Simulation summary

rev-vdW-DF2 gives PtPdSe4 [P21/c] (at 1 GPa) an a-axis length of 5.871 Å, a unit-cell edge length b of 5.959 Å, a cell length c of 7.170 Å, a density of 8.174 g/cm^3, a mean nearest-neighbour (NN) spacing of 2.459 Å and a smallest first-neighbour distance of selenium of 2.447 Å.
DFT (PBEsol) predicts that Si5C3 [Pm] has a DOS within ~0.2 eV of EF of 0.143 states/eV per atom.
DFT (r2SCAN) gives ZrVSi [P4/nmm] (+4.5% shear, axes [001] and [100]) a DOS within ~0.2 eV of EF of 0.454 states/eV per atom.
PBEsol0 predicts that HfSnGe2O8 [Cm] (on the lattice of HfTiGe2O8) has a theoretical Eg^dir of 5.391 eV.
DFT (PBEsol) predicts that In4YSc3N8 [P3m1] ((11-20) in-plane biaxial strain of -3%) has a theoretical Eg^dir of 0.814 eV.
PET-OMat-S (machine-learned potential) gives Si8GeCSn6 [Cm] (+2.4% uniaxial strain along [001]) a mean atomic volume of 24.5 Å³ per atom.
revPBE gives chalcopyrite ZnSnAs2 [I-42d] (pressure: 6 GPa) a mean atomic volume of 25.1 Å³ per atom. When ZnSnAs2 (I-42d) at ambient pressure is measured, the volume is 25.04 Å³/atom (diffraction).
PET-MAD-S 1.6 (machine-learned potential) predicts that rutile GeO2 [P42/mnm] (+2.25% shear, axes [100] and [001]) (remark: without LO-TO splitting) has a highest optical phonon frequency at Γ of 843 cm^-1. In experiments on unstrained GeO2 (rutile-type, P42/mnm), the highest zone-centre phonon is 873 cm⁻¹ (300 K, micro-Raman spectroscopy).
DFT (PBEsol) predicts that Nb4MoCN4 [R3m] has a DOS within ~0.2 eV of EF of 0.446 states/eV per atom.
DFT (r2SCAN) predicts that AuCuSn2 [P3m1] (-2.4% biaxial strain in the (0001) plane) has an out-of-plane strain normal to (0001) of 1.778 %.
DFT-LDA gives Ba2ZnN2 [I4/mmm] ((100) in-plane biaxial strain of -2%) a theoretical bandgap energy of 0.18 eV.
DFT-LDA gives Cu2AsCl [P-6m2] a mean atomic volume of 18.1 Å³ per atom.
r2SCAN+D3(BJ) gives WReS4 [Cm] ((100) in-plane biaxial strain of +1.5%) a DOS within ~0.2 eV of EF of 0.478 states/eV per atom, an E(ε) − E(0) of 4.321 meV per atom and a direction-averaged in-plane stress σip (positive for tension) of 2.434 GPa.
DFT (r2SCAN) gives WS2 [Fd-3m] (lattice fixed to that of SnS2) a B0 of 5 GPa. Experiment gives unstrained WS2 (P63/mmc) a bulk modulus of 61 GPa.
revTPSS predicts that rutile SnO2 ((001) in-plane biaxial strain of -0.8%) has a mean atomic volume of 12.2 Å³ per atom. When unstrained SnO2 (P42/mnm) is measured, the volume is 11.91 Å³/atom (diffraction).
DFT (PBE) predicts that Mn [Im-3m] (pressure: 9 GPa) has a mean atomic volume of 10.6 Å³ per atom. In the lab, Mn (I-43m) at ambient pressure shows a volume of 12.21 Å³/atom (298 K, diffraction).